DFT results

compound & space group & method & volume per atom [Å³/atom] & measured \\
\hline
Mg2GaPN4 & Pc & r2SCAN meta-GGA & 11 & - \\
Zn3Mo2O8(TeO3) & C2/m & r2SCAN+U & 13 & - \\
Sc$_{5}$Mg$_{4}$ & I4/mmm & r2SCAN meta-GGA & 24 & - \\
Sr$_{3}$MgNb$_{2}$O$_{9}$ & P$\bar{3}$m1 & r2SCAN meta-GGA & 13 & - \\
C14 TiZn$_{2}$ & - & r2SCAN meta-GGA & 15 & volume 15.19 Å³/atom (diffraction) \\
cubic ZrV$_{2}$O$_{7}$ & Pa$\bar{3}$ & HSE06 hybrid DFT & 18 & - \\
Ta$_{3}$NbC & C2/m & r2SCAN meta-GGA & 16 & - \\
MgGa$_{2}$ & Pbam & r2SCAN meta-GGA & 18 & MgGa2 (P63/mmc): volume 19.01 Å³/atom (diffraction) \\
orthorhombic CaZrO3 & Pnma & r2SCAN+rVV10 & 13 & volume 12.87 Å³/atom (diffraction) \\
BaTeO$_{3}$ & P2$_{1}$/m & B3LYP & 20 & volume 18.76 Å³/atom (diffraction) \\
antifluorite Li$_{2}$Te & - & r2SCAN meta-GGA & 23 & volume 22.93 Å³/atom (diffraction) \\
ThRe2Al10 & Cmcm & r2SCAN meta-GGA & 17 & - \\
CuMg$_{2}$InSe$_{4}$ & I$\bar{4}$2m & r2SCAN meta-GGA & 25 & - \\
Ir7Pt & R-3m & r2SCAN+rVV10 & 14 & - \\
A15 Nb$_{3}$Ge & Pm$\bar{3}$n & r2SCAN meta-GGA & 17 & volume 17.25 Å³/atom (diffraction) \\
scheelite-type SrMoO$_{4}$ & I4$_{1}$/a & r2SCAN meta-GGA & 15 & volume 14.64 Å³/atom (298 K, diffraction) \\
olivine-type NaTmGeO$_{4}$ & - & r2SCAN meta-GGA & 13 & - \\
NbMn & Pm-3m & r2SCAN meta-GGA & 14 & - \\
Ca$_{2}$ZnP$_{2}$ & Cmc2$_{1}$ & r2SCAN+rVV10 & 22 & - \\
BiIrO$_{4}$ & P2$_{1}$/c & r2SCAN meta-GGA & 13 & - \\
Sc$_{7}$Cu$_{2}$Te$_{2}$ & Imm2 & r2SCAN meta-GGA & 22 & - \\
PtTeIBr & P2$_{1}$/m & rev-vdW-DF2 & 28 & - \\
ordered Hf$_{0.5}$Ti$_{0.5}$N & P6$_{3}$/mmc & r2SCAN meta-GGA & 11 & - \\
MgBeSe$_{2}$ & I$\bar{4}$2d & r2SCAN+rVV10 & 21 & - \\
La6TcO12 & R-3 & r2SCAN meta-GGA & 16 & - \\
Ag4HfTe4 & I-42m & r2SCAN+rVV10 & 31 & - \\
Zr6Cu16Al7 & Fm-3m & r2SCAN meta-GGA & 14 & - \\
BaCd$_{4}$Ge$_{2}$ & P4$_{2}$/mnm & r2SCAN meta-GGA & 24 & - \\
Ag2Te3 & Fdd2 & r2SCAN+rVV10 & 26 & - \\
Mg$_{3}$ZnN & Pm$\bar{3}$m & r2SCAN meta-GGA & 15 & - \\
TiCr2 & Fd-3m & r2SCAN meta-GGA & 13 & TiCr2 (P63/mmc): volume 14.05 Å³/atom (diffraction) \\
MgS & F-43m & HSEsol & 22 & MgS (Fm-3m): volume 17.61 Å³/atom (diffraction) \\